## NiTa2Cl12 (#2), uniaxial strain ε = -3.6% along [100]
LDA results
largest spin moment on one atom: 1.342 μB

## LaCl3 (P63/mmc)
HSE06 results
theoretical smallest direct gap: 5.316 eV
measured: LaCl3 (P63/m): band gap 7.0 eV

## Cu2MoSe4 (#39)
PET-OMat-S (machine-learned potential) results
remark: doubtful: it includes the strain energy of another functional's geometry
formation energy: -0.10 eV/atom

## CuAlTe2 (#160)
AM05 results
density of states within about 0.2 eV of the Fermi level: 0.090 states/eV per atom

## monoclinic BaBiO3 (C2/m), +3% uniaxial strain along [001]
SCAN+rVV10 results
theoretical band gap: 0.42 eV

## TiPtSe2Te2 (#8), lattice parameters set to ZrPtSe2Te2 values
r2SCAN+rVV10 results
density of states within about 0.2 eV of the Fermi level: 0.156 states/eV per atom

## SrAu2GeO4 (#23), uniaxial strain ε = -2% along [010]
HSE06 results
theoretical band gap: 1.38 eV

## Hf3Ti2Se7Te3 (#156), lattice parameters set to Hf3Zr2Se7Te3 values
SCAN+rVV10 results
density of states within about 0.4 eV of the Fermi level: 0.323 states/eV per atom

## InGaSe2 (Imma)
r2SCAN-L results
density of states within about 0.4 eV of the Fermi level: 0.347 states/eV per atom

## MnFe3Te4 (#111)
AM05 results
theoretical band gap: 0.00 eV

## RbCo3O6 (C2/m), +2% biaxial strain in the (010) plane, other dimensions held
BEEF-vdW results
magnetic moment: 0.20 μB/atom

## Ni4In (Imma)
PET-OMat-S (machine-learned potential) results
shear modulus (Hill average): 47.20 GPa
Young's modulus (Hill average): 129.0 GPa
Poisson's ratio (Hill average): 0.366
longitudinal speed of sound in a polycrystal: 4.936 km/s
transverse speed of sound in a polycrystal: 2.268 km/s
elastic Debye temperature: 326.5 K

## As2S2Se (#166)
PET-OMat-S+D3(BJ) (machine-learned potential) results
formation energy: -0.13 eV/atom

## TiHgS2 (R-3m)
vdW-DF-cx results
remark: doubtful: it relaxed to a cell whose proportions differ from the given one's by over 8%
density of states within about 0.2 eV of the Fermi level: 0.225 states/eV per atom
mean Fermi velocity: 3.188 10⁵ m/s

## CuSnF6 (#87)
SevenNet-l3i5 (machine-learned potential) results
lowest optical phonon at the zone centre (negative if imaginary): -42.52 cm⁻¹

## α-Fe, uniaxial strain ε = -0.8% along [111]
LDA results
orbital moment of the most magnetic element: 0.055 μB
energy relative to the unstrained cell: 1.019 meV/atom
uniaxial stress, positive in tension: -3.392 GPa

## C14H4S12 (P-1), +1% uniaxial strain along [010]
HSE06+D3 results
lattice constant a: 6.321 Å
lattice constant b: 6.594 Å
lattice constant c: 12.22 Å
density: 1.895 g/cm³
mean distance to the nearest neighbour: 1.432 Å
shortest distance from C to its first shell of neighbours: 1.084 Å

## Pd5NiGe4 (#6), uniaxial strain ε = -0.75% along [100]
r2SCAN results
volume: 15.6 Å³/atom

## ZrSnSe2Te2 (#10)
r2SCAN+rVV10 results
bulk modulus: 28 GPa

## Li2In2SiS6 (#9)
HSE06 results
formation energy: -0.99 eV/atom

## ZrNbSi2Bi2 (#99), uniaxial strain ε = +2.4% along [001]
PET-MAD-S 1.6 (machine-learned potential) results
volume: 20.8 Å³/atom

## Ba3NiNb2O9 (P-3m1), -2.25% uniaxial strain along [11-20]
PBEsol results
magnetic moment: 0.13 μB/atom
measured: unstrained Ba3NiNb2O9 (P-3m1): saturation moment per atom 0.1467 μB (polycrystal, in a saturating field, 1.4 K, high-field DC magnetization)

## Ru5Mn3 (#139)
r2SCAN results
remark: not the ground state; doubtful
magnetic moment: 0.87 μB/atom

## LiCrS2 (#12)
PET-OMat-S (machine-learned potential) results
elastic Debye temperature: 447.5 K

## BaAl4 (I4/mmm), +1.5% biaxial strain in the (001) plane
r2SCAN results
remark: without LO-TO splitting
highest zone-center phonon: 323 cm-1

## Ti2TaNbNi2Al10 (#139)
HISS results
density of states within about 0.4 eV of the Fermi level: 0.309 states/eV per atom
spin polarisation near the Fermi level: -40.52 %
largest spin moment on one atom: 1.385 μB

## KAlSe2O8 (#164), pressurized to 8 GPa
PBEsol results
volume: 12.7 Å³/atom

## CoTi2S4 (#12)
HSE06 results
density of states within about 0.2 eV of the Fermi level: 0.435 states/eV per atom

## RhPd8 (#139), +0.75% (001) biaxial strain
GFN1-xTB (tight binding) results
energy relative to the unstrained cell: 0.182 meV/atom
mean in-plane stress, positive in tension: 0.232 GPa

## Rh3Au5 (#119)
PBEsol results
formation energy: 0.17 eV/atom

## Cr6IrRh (#200)
PBEsol results
volume: 12.0 Å³/atom

## HfZrNi2Au (Cmmm), -1% biaxial strain in the (001) plane
PBEsol results
remark: doubtful
density of states within about 0.2 eV of the Fermi level: 0.599 states/eV per atom